{"formula": "Cs3Si3P5", "sg": "Pmm2, No. 25", "xc": "HSEsol", "computed bandgap energy [eV]": 0.93}
{"formula": "MgBe2H6", "sg": "C2, No. 5", "xc": "r2SCANh", "computed bandgap energy [eV]": 6.33}
{"formula": "Eu2PdTl", "sg": "P4/mmm, No. 123", "xc": "r²SCAN", "computed bandgap energy [eV]": 0.00}
{"formula": "CsCu2I3", "sg": "Cmcm, No. 63", "xc": "r2SCAN+rVV10", "computed bandgap energy [eV]": 2.35}
{"formula": "Li2CuF4", "sg": "C2/c", "xc": "r²SCAN", "computed bandgap energy [eV]": 1.69}
{"formula": "Rb3SBr", "sg": "R3c", "xc": "HSE", "computed bandgap energy [eV]": 2.35}
{"formula": "Pt2SeBr2", "sg": "C2/c", "xc": "DD-r2SCANH with spin-orbit coupling", "computed bandgap energy [eV]": 1.71}
{"formula": "CsAuAs", "sg": "Cmce, No. 64", "xc": "HSE", "computed bandgap energy [eV]": 1.06}
{"formula": "PrLuO3", "sg": "Cmcm, No. 63", "xc": "HSE", "remark": "4f levels left out", "computed bandgap energy [eV]": 3.44}
{"formula": "CsAgZrSe3", "sg": "Cmcm", "xc": "GGA-PBE", "computed bandgap energy [eV]": 0.42}
{"formula": "AcHBr2", "sg": "P6_3/mmc, No. 194", "xc": "HSE", "computed bandgap energy [eV]": 5.31}
{"formula": "Mg2ZnN2", "sg": "P21/m", "xc": "r2SCANh", "computed bandgap energy [eV]": 2.04}
{"formula": "zirconium nitride chloride", "sg": "R-3m, No. 166", "xc": "HSE", "computed bandgap energy [eV]": 2.77, "measured": "band gap 2.5 eV"}
{"formula": "Hf2GeO6", "sg": "C2/c, No. 15", "xc": "HSE", "computed bandgap energy [eV]": 5.60}
{"formula": "CaMgRh2B2", "sg": "P-3m1, No. 164", "xc": "r²SCAN", "computed bandgap energy [eV]": 0.00}
{"formula": "Ta2GeN", "sg": "P6_3/mmc, No. 194", "xc": "r²SCAN", "computed bandgap energy [eV]": 0.00}
{"formula": "TlSbSe2", "sg": "P-1, No. 2", "xc": "HSE", "computed bandgap energy [eV]": 1.34, "measured": "TlSbSe2 (monoclinic, P21): band gap 0.82 eV (single crystal)"}
{"formula": "Ni2ZrAl", "sg": "Fm-3m, No. 225", "xc": "GGA-PBE", "computed bandgap energy [eV]": 0.00, "measured": "band gap 0 eV (Heusler, a metal, no gap)"}
{"formula": "BaCu2Ge2", "sg": "I4/mmm, No. 139", "case": "no spin", "xc": "r²SCAN", "computed bandgap energy [eV]": 0.00}
{"formula": "Ba2YGaPo5", "sg": "Cmc21", "xc": "r²SCAN", "computed bandgap energy [eV]": 0.32}
{"formula": "LaIrGa", "sg": "Pnma", "xc": "r²SCAN", "computed bandgap energy [eV]": 0.00}
{"formula": "KCu4Br5", "sg": "I-4, No. 82", "xc": "r2SCAN+rVV10", "computed bandgap energy [eV]": 1.21}
{"formula": "TaPdGa", "sg": "F-43m, No. 216", "xc": "HSE", "computed bandgap energy [eV]": 0.83}
{"formula": "MgMn(HF2)2F2", "sg": "P4/mnc, No. 128", "xc": "PBE0", "computed bandgap energy [eV]": 6.21}